Simulation summary

MgScAlO4 [R3m] by DFT (r2SCAN) → bulk modulus 180 GPa; vs measured: MgScAlO4 (rhombohedral YbFe2O4-type layered, R-3m): bulk modulus = 143 GPa (300 K, high-pressure synchrotron powder XRD)